First-principles data

- trigonal Mg$_{2}$CdZn$_{3}$O$_{6}$ (space group P3m1, trigonal): GGA-PBEsol mean atomic volume 10 Å^3/atom
- hexagonal ScZrN (space group P$\bar{6}$m2, hexagonal): PET-MAD-S 1.6 (machine-learned potential) Voigt–Reuss–Hill shear modulus 80.74 GPa, Young's modulus (Voigt–Reuss–Hill average) 198.2 GPa, C$_{11}$ 289.0 GPa, C$_{12}$ 89.42 GPa, C$_{13}$ 35.47 GPa, C$_{33}$ 216.8 GPa
- TiCu4Al (space group F-43m): PET-MAD-S 1.6 (machine-learned potential) lowest zone-centre optic mode frequency (negative when imaginary) 96.68 cm^-1
- trigonal Hf$_{2}$VS$_{3}$Se$_{3}$ (space group P3m1, trigonal), with the lattice vectors of Hf$_{2}$SnS$_{3}$Se$_{3}$: rVV10 avg. NN distance r$_{NN}$ 2.604 Å, mean V-site bond distance (CN = 6) 2.490 Å
- tetragonal Ca$_{3}$SnSe$_{4}$ (space group P4/mmm, tetragonal), under an applied pressure of 1 GPa: HSE06 hybrid DFT calculated smallest valence-to-conduction band gap at the same k-point 0.666 eV
- tetragonal AgRuAu$_{2}$ (space group I$\bar{4}$m2, tetragonal): OFR2 near-Fermi-level density of states (DOS, window half-width ≈ 0.2 eV) 0.973 states/eV per atom, Fermi velocity averaged over the Fermi surface 2.611 10⁵ m/s, spin polarisation of the electronic states near the Fermi level -55.59 %, largest local spin magnetic moment μ$_{spin}$ 1.637 μB
- Pt4AuCu (space group P4/mmm): EAM (force field) (remark: without LO-TO splitting) highest optical phonon frequency at Γ 217 cm^-1
- ε1-Cu$_{3}$Ge (space group Pmmn, orthorhombic), +1% (010) biaxial strain: PET-OMAD-S (machine-learned potential) lowest zone-centre optic mode frequency (negative when imaginary) 83.49 cm^-1
- hexagonal Zr$_{3}$Pt$_{2}$PdZn$_{3}$ (space group P$\bar{6}$2m, hexagonal): r2SCAN+SOC mean atomic volume 17 Å^3/atom
- Nb5Ir (space group Cmmm): GGA-PBEsol bulk modulus K 215 GPa
- trigonal Ga$_{2}$AlN$_{3}$ (space group P3m1, trigonal), under an applied pressure of 10 GPa: QSGW calculated band-gap energy 4.9 eV; vs experiment: Ga2AlN3 (alloy, P63mc): band gap = 4.09 eV (film, photoluminescence peak)
- Mg3BN3 (space group P63/mmc), +1.5% biaxial strain in the (0001) plane, other dimensions held: PET-MAD-S 1.6 (machine-learned potential) strain energy 3.916 meV/atom, mean in-plane stress σ$_{∥}$ (positive = tensile) 3.265 GPa